DD-RSH-CAM run on chalcopyrite magnesium silicon arsenide, Pd(Mg), 1 out of 16 (remark: doubtful) finished: computed largest gap near EF = 1.208 eV; vs measured: undoped MgSiAs2 (I-42d): band gap 1.83 eV
HSE06 hybrid DFT run on Rb2CaMgBi2 [P-4m2] finished: computed largest gap near EF = 1.059 eV, computed HOMO-LUMO gap = 1.059 eV
HSE06 hybrid DFT run on orthorhombic LaAuS2 [#58], Cl(S), 1 out of 16 finished: computed largest gap near EF = 2.286 eV, computed HOMO-LUMO gap = 0.000 eV
HISS run on HgP2 [Pna21], Cd substituting for Hg, 12.5% Cd (remark: doubtful: the k-points may have missed a band edge, or a crossing of bands) finished: computed largest gap near EF = 2.374 eV, computed HOMO-LUMO gap = 2.374 eV